Calculated properties

| Compound | Space group | Case | Functional | Remark | Result | experiment |
|---|---|---|---|---|---|---|
| C15 MgCu2 | - | - | r²SCAN+D4 | - | volume 13.9 Å3/atom | volume 14.42 Å³/atom (diffraction) |
| ZrSe3 | P21/m, #11 | based on the r²SCAN-rVV10 crystal structure | r2SCAN meta-GGA | - | high-frequency dielectric constant 9.30 | - |
| RbBa2P5O15 | Pc | - | vdW-DF3-opt2 | - | lattice constant a 8.675 Å; unit cell dimension b 7.301 Å; lattice parameter c 13.841 Å; angle β between lattice vectors a and c 128.40 degrees | - |
| HgTe | F-43m | - | r2SCAN meta-GGA | - | C33 50.2 GPa; C44 20.4 GPa; C66 20.4 GPa | C44 21.16 GPa (single crystal, 290 K, ultrasonic) |
| NaCl-type RbI | - | - | r²SCAN+D3 | - | TO phonon frequency at Γ 80.1 cm^-1 | zone-centre TO phonon 74.6 cm⁻¹ (infrared absorption maximum) |
| BiMn2O5 | Pbam, #55 | - | HSEsol | - | volume 11.2 Å3/atom | volume 11.59 Å³/atom (diffraction) |
| Hf5Sn3 | P63/mcm, #193 | - | r²SCANh | - | lattice constant a 8.401 Å; lattice parameter c 5.696 Å | a = 8.39 Å (Mn5Si3 type) |
| HfAu2 | I4/mmm | - | r²SCAN0 | - | lattice constant a 3.538 Å; lattice parameter c 8.716 Å | a = 3.527, c = 8.663 Å (MoSi2 type) |
| NaAsS2 | P21/c, #14 | - | r²SCAN+D3 | - | ΔHf -0.73 eV atom⁻¹ | - |
| RhSi | P21/c | - | SCAN | - | ΔHf -0.91 eV atom⁻¹ | RhSi (P213): formation enthalpy -122.17 kJ/mol |
| CeCo3B2 | P6/mmm, #191 | - | rVV10 | - | P-wave velocity 6.44 km s⁻¹; transverse sound velocity vt 3.67 km s⁻¹; θD 540 K | Debye temperature 278 K (calorimetric, specific heat) |
| red lead (Pb3O4) | - | - | r²SCAN+D3 | - | volume 18.4 Å3/atom | volume 18.20 Å³/atom (293 K, diffraction) |
| RuGa2 | Fddd | - | r²SCAN+rVV10 | - | calculated smallest valence-to-conduction band separation at the same k-point 1.16 eV | - |
| B1 CdO | - | - | revPBE+D3 | - | lattice constant a 4.727 Å | a = 4.694 Å (cubic) |
| LiMgVO4 | Cmcm, #63 | - | HSEsol | - | high-frequency dielectric constant 3.30 | - |
| Ba3NiSb2O9 | P63mc | - | r²SCANh | - | volume 13.8 Å3/atom | volume 14.15 Å³/atom (diffraction) |
| layered LiCoO2 | R-3m | - | r²SCAN+D4, Reuss's bound, as under hydrostatic pressure | - | bulk modulus B 161 GPa | bulk modulus 141 GPa (layered rhombohedral (O3), powder, 300 K, high-pressure synchrotron XRD) |
| ZnCr2O4 | Fd-3m | - | PBE+U | without LO-TO splitting | highest-frequency Γ mode without LO–TO splitting 643 cm^-1 | highest zone-centre phonon 688 cm⁻¹ (cubic spinel, single crystal, 300 K, Raman scattering) |
| ilmenite FeTiO3 | R-3 | on the r2SCAN+U structure | TASK | - | calculated smallest valence-to-conduction band separation at the same k-point 0.55 eV | - |
| Mn2Al3Si3O11(OH)3 | P21/m, #11 | - | optB86b-vdW | - | bulk modulus B 139 GPa | - |
| CsCl-type TlI | Pm-3m, #221 | - | BLYP | negative for an imaginary frequency, so the structure is unstable in this method; without LO-TO splitting | highest-frequency Γ mode without LO–TO splitting -26 cm^-1 | zone-centre TO phonon 52 cm⁻¹ (CsCl type) |
| hcp Ru | - | - | B3LYP | - | lattice constant a 2.728 Å; lattice parameter c 4.282 Å | a = 2.706, c = 4.282 Å (close-packed hexagonal) |
| ZnCo2O4 | Fd-3m | - | r²SCAN+rVV10 | without LO-TO splitting | highest-frequency Γ mode without LO–TO splitting 732 cm^-1 | ZnCo2O4 (spinel, Fd-3m): highest zone-centre phonon 686.31 cm⁻¹ (A1g, Raman-active modes only, cation-disordered electrodeposited film) |
| CdI2-type MnI2 | - | cell and atomic positions from r²SCAN+U+rVV10 | HSE06 hybrid DFT | - | calculated smallest valence-to-conduction band separation at the same k-point 3.52 eV | MnI2 (P-3m1): band gap 4.4 eV (film, 1 layer, scanning tunnelling microscopy and spectroscopy) |
| LaVI5O16 | P21/c, #14 | - | revPBE+D3 | - | ΔHf -0.90 eV atom⁻¹ | - |
| filled skutterudite CeFe4P12 | Im-3 | - | vdW-DF3-opt2 | - | volume 13.8 Å3/atom | - |
| distorted rutile MoO2 | - | - | AM05 | - | calculated electronic band gap 0.00 eV | - |
| LiSrAlF6 | P-31c, #163 | - | HSE06 hybrid DFT | - | ΔHf -3.74 eV atom⁻¹ | - |
| rock-salt LaP | - | - | BEEF-vdW | - | ΔHf -1.61 eV atom⁻¹ | formation enthalpy -1.57 eV/atom (NaCl type) |
| cubic pyrochlore Cd2Re2O7 | - | - | revPBE+D3 | - | ΔHf -1.26 eV atom⁻¹ | - |
| HfAu3 | Pmmn, #59 | - | BLYP | - | volume 19.6 Å3/atom | - |
| tephroite (Mn2SiO4) | - | - | vdW-DF3-opt2 | - | ΔHf -2.08 eV atom⁻¹ | formation enthalpy -413.5 kcal/mol (tephroite, 298 K) |